First-principles data

LaYSeTe [R3m, rhombohedral] by vdW-DF3-opt2 => volume 28.3 Å³ per atom
SnSe2 [I-42d, tetragonal] by DFT (r2SCAN) => static permittivity 10.0 [observed: SnSe2 (P-3m1): static permittivity 10 (along c, infrared reflectivity)]
Ta3P5 [Cmcm, orthorhombic], -1.5% biaxial strain in the (010) plane by DFT (r2SCAN) => lattice constant a 4.851 Å, lattice constant b 11.52 Å, lattice constant c 10.62 Å, density 7.813 g/cm³, mean distance to the nearest neighbour 2.371 Å, shortest distance from Ta to its first shell of neighbours 2.426 Å
ordered In0.25Ga0.25Al0.5P [Amm2, orthorhombic], +1% biaxial strain in the (001) plane, other dimensions held by DFT-PBEsol => energy relative to the unstrained cell 2.212 meV/atom, mean in-plane stress, positive in tension 1.743 GPa
Ge3As4 [P-43m, cubic], on the lattice of Sn3As4 by WC => computed band gap 0.00 eV
Sc2YN3 [P-3m1] by hybrid DFT (HSE06) => computed smallest direct gap 1.794 eV
SrSc2O4 [Pnma] by DFT (r2SCAN) => lowest optical phonon at the zone centre (negative if imaginary) 91.51 cm⁻¹
NaSc2BiO6 [R3, rhombohedral] by LAK => mean electron mass 0.71 electron masses
Cs2SnTeO6 [R3] by DFT-PBEsol => lowest optical phonon at the zone centre (negative if imaginary) 73.92 cm⁻¹, mean electronic relative permittivity 3.366, long-wavelength refractive index (mean over directions) 1.835, birefringence (extraordinary less ordinary index) -0.130
CdInPTe [R3m, rhombohedral] by r²SCANh => computed smallest direct gap 0.678 eV
B3AlP3As [Amm2], at 1.5 GPa by DFT (r2SCAN) => lowest optical phonon at the zone centre (negative if imaginary) 80.31 cm⁻¹
Lu5TlWO12 [P1] by hybrid DFT (HSE06) => computed smallest direct gap 4.105 eV
Pb2SO [Pmc21, orthorhombic] by r²SCAN+rVV10 (remark: doubtful: the cell and its end members may not have kept one structure) => energy of mixing from PbO and PbS in the Pbcm structure 181.6 meV/atom
AgCr2BiCl8 [I422, tetragonal] by hybrid DFT (HSE06) (remark: not the ground state; without LO-TO splitting) => top optical phonon 301 cm⁻¹
Ca3SiO5 [P-43m, cubic] by MACE-MPA-0+D3(BJ) (machine-learned potential) => lowest optical phonon at the zone centre (negative if imaginary) 143.1 cm⁻¹
InAl2P2As [Cm] by TPSSh => computed smallest direct gap 2.279 eV
Cr2MoVN4 [P3m1, trigonal], +0.8% biaxial strain in the (0001) plane by HSEsol+SOC => computed band gap 0.00 eV
GeO2 [Pna21, orthorhombic], +0.5% uniaxial strain along [100] by DFT (r2SCAN) => static permittivity 5.1 [observed: unstrained GeO2 (P42/mnm): static permittivity 14.5 (single crystal, in the basal plane, infrared reflectance)]
SnGe13 [I-4m2, tetragonal] by DFT-PBEsol => volume 23.6 Å³ per atom
SnHgS2 [R3m] by DFT (LDA) => computed band gap 0.30 eV
Sc2InAl2N5 [R-3m], at 8 GPa by TASK => computed band gap 1.65 eV
AlPt [P4/mmm, tetragonal] by DFT (r2SCAN) (remark: without LO-TO splitting) => top optical phonon 225 cm⁻¹
AlAsO4 [I41/amd, tetragonal] by DFT-PBEsol => lowest optical phonon at the zone centre (negative if imaginary) -139.3 cm⁻¹, mean electronic relative permittivity 3.852, long-wavelength refractive index (mean over directions) 1.963, birefringence (extraordinary less ordinary index) 0.219 [observed: AlAsO4 (trigonal, P3121): refractive index 1.596 (at 589.6 nm)]
BaAsF [Cmcm], -2% biaxial strain in the (001) plane by SG4 (remark: doubtful) => density of states within about 0.2 eV of the Fermi level 0.154 states/eV per atom
CaVO2 [R-3m, rhombohedral] by hybrid DFT (HSE06) (remark: not the ground state) => volume 11.7 Å³ per atom
TiIrHgAl [F-43m, cubic] by r²SCAN+D3(BJ)-ATM => energy of formation -0.38 eV per atom
Na2ScAsS4 [P2/m, monoclinic], on the lattice of Na2ScSbS4 by hybrid DFT (HSE06) => computed smallest direct gap 2.305 eV
Ag2PtF6 [R-3, rhombohedral], +2.25% shear strain between [1-100] and [0001] by WC => energy relative to the unstrained cell 0.177 meV/atom, shear stress 0.155 GPa
Ga2Al2AsSb3 [P3m1] by hybrid DFT (HSE06) => shear modulus (Hill average) 34.52 GPa, Young's modulus (Hill average) 86.30 GPa, elastic constant C11 106.3 GPa, elastic constant C12 36.04 GPa, elastic constant C13 26.32 GPa, elastic constant C33 128.6 GPa
zinc-blende BP [F-43m], -2% uniaxial strain along [110] by DFT (r2SCAN) => lowest optical phonon at the zone centre (negative if imaginary) 820.0 cm⁻¹, mean electronic relative permittivity 8.748, long-wavelength refractive index (mean over directions) 2.958 [observed: unstrained BP (F-43m): refractive index 3.26 (at 514.5 nm, 298 K, Brewster angle); unstrained BP (zinc-blende, F-43m): electronic permittivity 8.2]
NbTiN2 [Pmc21, orthorhombic], on the lattice of NbMoN2 by hybrid DFT (HSE06) => density of states within about 0.2 eV of the Fermi level 0.473 states/eV per atom
Cs2MoOCl5 [I4mm, tetragonal] by hybrid DFT (HSE06) => computed band gap 2.71 eV